Simulation summary

Crystal & Space group & Case & Functional & V/N [A^3/atom] & lab value \\
\hline
wurtzite gallium arsenide & P6$_3$mc & -2% (10-10) biaxial strain & DFT-PBE & 23 & unstrained GaAs (F-43m): volume 22.59 Å³/atom (diffraction) \\
Ge2ZrO6 & Immm & - & DFT-r2SCAN & 10 & - \\
cubic tantalum carbide & - & - & LAK & 11 & volume 11.04 Å³/atom (diffraction) \\
tetragonal ZnBa$_3$P$_2$O & P4/mmm & - & PBEsol+U & 30 & - \\